DFT results

| crystal | space group | system | theory | result | experiment |
|---|---|---|---|---|---|
| Tl2Li10S7 | Pmm2 | - | r2SCAN+rVV10 | density 3.44 g/cm³; energy above competing phases 38 meV/atom; cohesive energy 3.46 eV/atom | - |
| ScNiB2 | Pnma | no spin | r²SCAN | formation energy -0.66 eV per atom | - |
| Tl2TeCl6 | Fm-3m | - | HSEsol | volume 28.1 Å³ per atom | volume 28.68 Å³/atom (diffraction) |
| perovskite NiKF3 | Pm-3m | - | r2SCAN+U | shear modulus 46 GPa; Young's modulus 117 GPa | shear modulus 45.6 GPa (VRH average of elastic constants of Rousseau et al.) |
| RaP2F12 | P-4m2 | - | r2SCAN+rVV10 | volume 15.4 Å³ per atom | - |
| W2Ir2PtB5 | Imm2 | - | r²SCAN | shear modulus 164 GPa; Young's modulus 418 GPa | - |
| Rh4NaSbAs2 | P4/mmm | - | r²SCAN | magnetic moment 0.00 μB per atom | - |
| Li6AlMoO7F | F-43m | - | r²SCAN | magnetic moment 0.00 μB per atom | - |
| IrAsTe | P213 | - | r²SCAN | density 10.99 g/cm³; energy above competing phases -55 meV/atom | IrAsTe (pyrite-type derivative): density 11.19 g/cm³ (298 K, X-ray density) |
| Cu2ZnSnS4 | I-4 | - | GGA-PBE | magnetic moment 0.00 μB per atom | - |
| TlPaS3 | Fd-3m | - | r2SCAN+rVV10 | volume 30.9 Å³ per atom | - |
| AgTaO3 | P-62m | - | r²SCAN | volume 14.3 Å³ per atom | AgTaO3 (R3c): volume 12.10 Å³/atom (diffraction) |
| SrIn4 | P21/c | - | r²SCAN | magnetic moment 0.00 μB per atom | - |
| BN | P42/mnm | - | HSE | calculated band gap 6.13 eV | BN (phase not stated): band gap 6.0 eV |
| IrEuAs | I41md | - | r²SCAN | volume 21.6 Å³ per atom | - |
| antiperovskite Mn3GaC | Pm-3m | no spin | r²SCAN | shear modulus 96 GPa; Young's modulus 257 GPa | - |
| BiKCs2Br6 | I4/m | - | DD-RSH-CAM with spin-orbit coupling | calculated excess of the least direct gap over the band gap by DD-RSH-CAM 0.00 eV | - |
| Co6ZrHfB4 | P6/mmm | - | GGA-PBE | formation energy -0.57 eV per atom | - |
| Cd2AsI2 | P21/c | - | r2SCAN+rVV10 | calculated least direct gap 1.81 eV | - |
| RuLaSi | P4/nmm | - | rev-vdW-DF2 | density 7.04 g/cm³; energy above competing phases -34 meV/atom; states at Fermi level 0.75 per eV per atom | - |
| CuVS2 | P31m | - | r²SCAN | formation energy -0.83 eV per atom | - |
| Mo3S4 | R-3 | - | r²SCAN | calculated band gap 0.00 eV | band gap 0 eV (Mo6PbS8 type, a metal, no gap) |
| BeTiGe | P4/nmm | - | r²SCAN | formation energy -0.41 eV per atom | - |
| BiTl2SbTe4 | R-3m | - | rev-vdW-DF2 | volume 34.6 Å³ per atom | - |